DFT results

wurtzite-type GaN with scandium substituted on 50% of the cation sites, (0001) film, +1% biaxial strain, one Ga$_{24}$Sc$_{24}$N$_{48}$ SQS; LDA (remark: not checked against measurements); v$_{L}$ along c at constant D: 6.52 km/s
pristine CoSi$_{2}$(111) terminated by a complete Si–Co–Si triple layer, C atom (bonded to O and Co) of intact adsorbed CoCp(CO)2, coverage = 0.91/nm2; RPBE ΔSCF on r2SCAN+rVV10 geometries (remark: not checked against measurements; partly dissociated, with a bond stretched by over 18%); C 1s core-level shift (CLS) referenced to gaseous CpCo(CO)₂ (C bonded to O and Co) after addition of the adsorbate-free substrate's work function: -1.13 eV
wurtzite-type AlN with chromium substituted on 4.17% of the cation sites, zero pressure, single Al$_{46}$Cr$_{2}$N$_{48}$ SQS realization, uniform (no nucleation or domain walls) switching through the layered hexagonal structure; HSE06 on r2SCAN+rVV10 geometries; calculated E$_{g}$ (at the transition state): 2.73 eV
B2_ads on ruthenium (10$\bar{1}$5); rev-vdW-DF2 (remark: this method missed its lab check; some starts fell apart, so it may be short-lived); reaction energy of formation from gaseous BH$_{3}$ and gaseous H$_{2}$: -2.93 eV
gas-phase dissociation InMe2(NHMe) → InMe(NHMe) + CH3; r2SCAN-D4//ωB97X-D3(BJ) (remark: not checked against measurements); bond dissociation energy at 0 K: 2.43 eV
Au adatom on free-standing 1H-WSe$_{2}$ monolayer with a W monovacancy; RPBE on r2SCAN+rVV10 geometries (remark: not checked against measurements; from below, a trap on the path costs more to leave; leaving the opening costs more); top-to-bottom penetration barrier (E$_{b}$) from the as-landed adsorbed state: 0.00 eV; permeation barrier through the sheet from the lower side, relative to the adsorption site where the atom lands: 0.00 eV
amorphous InGaZnO$_{4}$ with 6.9 OH/nm², reaction OH* + BuSH → SBu* + H2O (BuSH = butanethiol), A = 1.16 nm², P = 10 Pa; transition-state theory on HSE06-D3(BJ)//r2SCAN+rVV10 (remark: r2SCAN+rVV10 missed its lab check on sticking probabilities; one patch of a glass that a learned potential made; the slab has a lower form); log10 of the net turnover frequency in s⁻¹ at 150 °C, neglecting competing reactions: 4.4; log10 of the net turnover frequency in s⁻¹ at 250 °C, neglecting competing reactions: 4.3; log10 of the net turnover frequency in s⁻¹ at 350 °C, neglecting competing reactions: 3.8; log10 of the net turnover frequency in s⁻¹ at 450 °C, neglecting competing reactions: 3.3
zircon-type HfSiO$_{4}$, Zn in an interstitial position ($\mathrm{Zn_{i}}$); r2SCAN with HSE06 band edges (remark: a lower state may be missing; the host's gap may be too narrow; the carriers probably lie mostly on the host's atoms); transition level (0/2+) above E$_{v}$: 5.10 eV; transition level (0/2+) below E$_{c}$: 2.15 eV; transition level (2−/0) above E$_{v}$: 5.96 eV; transition level (2−/0) below E$_{c}$: 1.28 eV
Hf_S in free-standing monolayer 1T-HfS$_{2}$; dielectric-dependent range-separated hybrid r2SCAN (remark: such values missed their lab check); double donor level (+/2+) above E$_{v}$: 1.66 eV; double donor level (+/2+) below E$_{c}$: 1.39 eV; vacuum-referenced (+2/+1) charge transition level: -5.83 eV; donor level (0/+) above E$_{v}$: 2.12 eV; donor ionization energy (0/+): 0.93 eV; vacuum-referenced (+1/0) charge transition level: -5.38 eV
otherwise adsorbate-free Si(001)-(2×1) capped by one monolayer of Ge, reaction SiH2CH3* → SiH(CH3)* + H* (decomposition of an adsorbed fragment; the group's H moves to a surface Ge atom that is three or more bonds from its site, and its Si atom bonds to a surface Ge atom that is two bonds from its site) at the two atoms of one dimer (Ge-SiH2CH3 and Ge-H), cell cross-section 2.36 nm² parallel to the surface; transition-state theory on RPBE//r2SCAN+rVV10 (remark: r2SCAN+rVV10 missed its lab check on barriers; a state with two lone dangling bonds may have a lower, spin-polarized form; the saddle may be that of another motion); decadic logarithm of the kinetic constant for passing over the barrier, k in s⁻¹, at 400 °C: 1.3; decadic logarithm of the kinetic constant for passing over the barrier, k in s⁻¹, at 600 °C: 3.9; decadic logarithm of the kinetic constant for passing over the barrier, k in s⁻¹, at 800 °C: 5.6; decadic logarithm of the kinetic constant for passing over the barrier, k in s⁻¹, at 1000 °C: 6.7
gas-phase electron-impact dissociative ionization e + OsOF$_{4}$ → OsOF$_{3}$⁺ + F + 2e; PBE0-D3(BJ)//ωB97X-D3(BJ) (remark: not checked against measurements); thermodynamic threshold (T = 0 K): 14.12 eV
missing O atom near the interface of amorphous SiO$_{2}$ with amorphous InGaZnO$_{4}$, 1.2 Å deep in a-InGaZnO$_{4}$, measured from interface 2; HSE06 (remark: one site in one model; a metastable level; the glass itself may hold the carrier; includes a wider rearrangement of the stack; a lower structure may be missing; this method missed its lab check); +2/+1 trap level above the valence band edge of amorphous InGaZnO$_{4}$: 2.47 eV
NiCuSb2 (P-3m1), r2SCAN structure; r2SCAN; resistivity–mean free path product for transport along a, constant-λ approximation: 10.3 ×10⁻¹⁶ Ω m²; product of bulk resistivity and electron mean free path for current along c, with constant mean free path: 15.6 ×10⁻¹⁶ Ω m²; resistivity-mean free path product ρλ in the constant-λ approximation (from the orientationally averaged conductivity): 11.6 ×10⁻¹⁶ Ω m²
hydroxyl-covered monoclinic HfO$_{2}$($\bar{1}$11) with OH densities of 2.3 nm⁻² (terminal) and 2.3 nm⁻² (bridging), Ta atom (in C10H31N5Ta; bonded to 5 N, and to O of the surface) of reacted Ta(NMe2)5 (turned into C10H31N5Ta (with H from the slab, on Hf and O)), coverage = 0.76/nm2; PBEsol ΔSCF on r2SCAN+rVV10 geometries (remark: not checked against measurements; other products may be lower; less sure for a transition metal in a compound); core-level Ta 4f7/2 binding-energy shift (relative to Ta bonded to 5 N in gaseous Ta(NMe2)5): 0.09 eV
reaction AlH(EtCp)* → AlH* + (EtCp)* on Al/Ir-terminated IrAl(110); harmonic transition-state theory on RPBE//rev-vdW-DF2; log10 of the forward rate coefficient in s⁻¹ at 200 °C: 10.5; log10 of the forward rate coefficient in s⁻¹ at 300 °C: 11.0; log10 of the forward rate coefficient in s⁻¹ at 400 °C: 11.4; log10 k$_{b}$ (s⁻¹ per site, unit coverages) at 300 °C: 8.7
gas-phase dissociative ionization e⁻ + PH(iPr) → PH + iPr⁺ + 2 e⁻; PBE0-D3(BJ)//ωB97X-D3(BJ) (remark: not checked against measurements); thermodynamic threshold (T = 0 K): 9.97 eV
amorphous In-Zn-O with In:Zn = 1:5, Zn atom (with a share of the trapped electrons; neighbours O at 1.95 and 2.03 Å; H at 1.78 Å; nearest metal Zn at 2.42 Å; 1.78 Å from the defect) at an O vacancy holding one H (charge -1; as H on metal; the missing O was bonded to 4 Zn; nearest metals Zn at 1.8 Å, Zn at 1.9 Å, Zn at 2.2 Å, Zn at 2.8 Å and Zn at 3.4 Å); LAK on r2SCAN geometries (remark: such values missed their lab check; a learned potential made the glass; it may ionize in a larger cell; metals trap two of the electrons, and in HSE06 such forms are almost never as stable as charge +1); nuclear quadrupole coupling constant C_Q of ⁶⁷Zn: 31.9 MHz; η$_{Q}$: 0.51
amorphous In-Ga-Zn oxide (In:Ga:Zn = 4:1:1), In atom (bonded to 5 O at 2.06 to 2.19 Å) (the lower in coupling of 2 such), defect-free, quenched sample 1; LAK on r2SCAN geometries (remark: such values missed their lab check, which had only other elements; a learned potential made the glass); ¹¹⁵In quadrupole coupling C_Q (eQV_zz/h): -142 MHz
gas-phase reaction Zr(NMe2)3(hmds) → Zr(NMe2)3 + hmds, hmds: bis(trimethylsilyl)amido; a collision-limit estimate on r2SCAN-D4//PBE0-D3(BJ) (remark: not checked against measurements); upper-bound log10 k(p→∞) at 200 °C, with k in s⁻¹: -25.9; upper-bound log10 k(p→∞) at 300 °C, with k in s⁻¹: -17.6; upper-bound log10 k(p→∞) at 400 °C, with k in s⁻¹: -11.8
freestanding (100)-oriented Hf$_{0.5}$Zr$_{0.5}$O$_{2}$ thin film 6 cation layers thick, cut from the ferroelectric orthorhombic Pca2_1 phase, polar axis c, Hf and Zr in alternate planes, 1×2 cell, bare, doped with 1 Si for Hf per 51 Å² cell, dopants in the second cation layer at the face with the lower vacuum level before doping; r2SCAN on r2SCAN+rVV10 geometries (remark: the same calculation in r2SCAN+rVV10 missed its lab check; the doped film is only metastable; includes the doped film's leaving its phase with the dopants in the middle); energy change on moving Si from the middle of the film to this site (negative if favorable): 0.159 eV per Si
amorphous In-Ga-Zn-O (In:Ga:Zn = 2:1:1), H atom (neighbours Zn at 1.68 Å (which has 3 O), Zn at 1.69 Å (3 O); nearest O at 2.56 and 2.65 Å) at interstitial H (charge -1; as H on metal; nearest metals Zn at 1.7 Å, Zn at 1.7 Å, In at 2.5 Å, Ga at 3.0 Å and Zn at 3.2 Å); r2SCAN (remark: such values missed their lab check, which had only other elements; a learned potential made the glass; usually not the lowest form at this charge); ²H NMR quadrupolar coupling parameter C_Q: 0.073 MHz; η$_{Q}$: 0.26
electron-impact ion-pair formation from gas-phase MoO$_{2}$Cl(NH$_{2}$) giving MoOCl(NH$_{2}$)⁺ and O⁻; B2GP-PLYP-D3(BJ)//ωB97X-D3(BJ) (remark: not checked against measurements); thermodynamic threshold (T = 0 K): 13.29 eV
gas-phase dissociation La(iPr-fmd)2⁺ → La(iPr-fmd)⁺ (rearranged) + iPr-fmd, iPr-fmd: N,N'-diisopropylformamidinato; ωB97M-V//ωB97X-D3(BJ) (remark: not checked against measurements); dissociation energy D_0: 5.36 eV
aqueous Mo–O cleavage intermediate of MoO$_{2}$(OH)-OMoO$_{2}$OH (cluster model for MoO$_{3}$) with HBr as the attacking reagent, 3 further explicit waters, etchant at 1 mol/L, its parts already together, a path on which the metal first binds the new group; at this point: with the bond whole and a new group other than water on the metal; ωB97M-V/SMD//B3LYP-D4; Mo-O Wiberg bond order (bond to the leaving group): 0.81; charge of the central Mo in Knizia's intrinsic atomic orbital scheme: 1.79 e; IAO charge on the leaving O: -0.80 e; Wiberg bond order of the new Mo–Br bond: 0.61
interstitial H at the (131) twin boundary in C54 TiSi2, most stable site, one solute atom per 0.73 nm², with a the shortest axis and c the longest; r2SCAN; solute-to-nearest-Ti distance for the H solute: 1.87 Å; solute-to-nearest-Si distance for the H solute: 2.03 Å; net atomic charge of the H solute (Bader): -0.54 e; Voronoi cell volume of the H solute: 8.3 Å^3
reaction ZrCl$_{4}$(OH$_{2}$)(g) → ZrCl$_{3}$(OH$_{2}$)(g) + Cl(g); ωB97M-V//ωB97X-D3(BJ) (remark: not checked against measurements); bond dissociation energy at 0 K: 4.71 eV
SiO$_{2}$ (amorphous, ordinary density, from bond switching), reaction Si-O + HF → Si-F + H-O of one molecule with one Si-O bond, prior to gas exposure, at one typical 1.63 Å bond between the Si to be attacked (bound to 4 O) and the leaving O (bound to 2 Si, bond angle 130°); r2SCAN+rVV10 (remark: the glass is a bond-switching model); Bader charge on the attacked Si atom: 3.27 e; net atomic charge of the leaving O from Bader analysis: -1.63 e
otherwise H-covered (0001) surface of 4H-SiC, reaction SiCl3CH3(g) → SiCl2CH3* + Cl* (dissociative adsorption) at two neighbouring top atoms (bare Si and bare Si), cell cross-section 0.98 nm² parallel to the surface; ωB97M-V//r2SCAN+rVV10 (remark: not checked against measurements; a structure isn't fully relaxed; its electronic state is in doubt); energy of adsorption before reaction, with negative values for bound states: -0.40 eV
CClBr + H⁻ channel of DEA to gaseous CHClBr; r2SCAN-D4//ωB97X-D3(BJ) (remark: not checked against measurements); thermodynamic threshold (T = 0 K): 3.11 eV
Ga12 Pt1 Y4 (Im$\bar{3}$m, cubic); r2SCAN; unit-cell parameter a: 8.575 Å; vs measured: a = 8.53 Å (X-ray diffraction)
HF$_{2}$⁻-induced cleavage in water of the Si–Ge bond in a Si(OSiH$_{3}$)$_{2}$(GeH$_{3}$)-GeH$_{3}$ cluster representing SiGe below its native oxide layer, associative pathway, 3 additional explicit waters, etchant concentration 1 mol/L; ωB97M-V/C-PCM//B3LYP-D4 (remark: this method missed its lab check; the change with temperature is unreliable; ωB97M-V's barriers for Ge and SiGe are far above those from measured etch rates); log10 of the reaction rate per bond in 1/s from the Eyring equation at 80 °C with 1 M etchant: 3.3
bilayer 1T-SnSe$_{2}$ with antiparallel AbC–CbA stacking order, -4% in-plane biaxial strain, sites labeled bottom to top, uppercase for anions and lowercase for cations; r2SCAN+rVV10 (remark: not checked against measurements); energy difference relative to the AbC AcB stacking configuration: 72.17 meV per unit cell; d$_{int}$ (distance between the layers' facing atomic planes): 3.864 Å